Calculated properties

Compound; Symmetry; Method; Remark; Net magnetic moment [μB/atom]; lab value
CeCuSn; P6_3/mmc; r²SCAN; the magnetic order is undecided; 0.35; saturation moment per atom 0.3333 μB (in a saturating field, 5 K, VSM magnetisation at 80 kOe)
Sr3Ta2O8; C2/c; r²SCAN; -; 0.00; -
Sr2Si5N8; Cc; r²SCAN; -; 0.00; -
HgZn3S4; Pmn2_1; r2SCANh; -; 0.00; -
Al3BC3; P6_3/mmc; r²SCAN; -; 0.00; -
SrPd2Sb; Pnma; r²SCAN; -; 0.00; -
Bi2CdS4; R-3m; HSE06+D3; -; 0.00; -
BaPtSi2; Pmmn; r²SCAN; -; 0.00; -
Ca3Cr2Ti3O12; Ia-3d; r2SCAN+U; the magnetic order is undecided; 0.07; -
Sr2Cd6Sn3; P-62m; r2SCAN+rVV10; -; 0.00; -
Cu8Ti15NbO40; P1; HSE; -; 0.05; -
defect chalcopyrite CdAl2S4; I-4; HSE; -; 0.00; -
Mg2MnWO6; R3; r2SCAN+rVV10; -; 0.00; -
Ca2Ni6As5; C2/m; r²SCAN; -; 0.00; -
Nb3Cr3N; Fd-3m; r2SCAN+rVV10; -; 0.10; -
CaGaN; P4/nmm; r2SCAN+rVV10; -; 0.00; -
BaHf7RuO16; P1; r²SCAN; the magnetic order is undecided; 0.16; -
Fe5GaAl4; P4/mmm; r²SCAN; -; 0.00; -
Ge5Se6; C2/m; r2SCAN+rVV10; -; 0.00; -
NbTeSe; R3m; optB86b-vdW; -; 0.00; -
Sc3Ni2; P4/mbm; r²SCAN; -; 0.00; -
Zr10In3Sb3; P-62m; r²SCAN; -; 0.00; -
Mg7In4; P-6m2; r²SCAN; -; 0.00; -
Ti47TaIn16; Cm; r²SCAN; the magnetic order is undecided; 0.00; -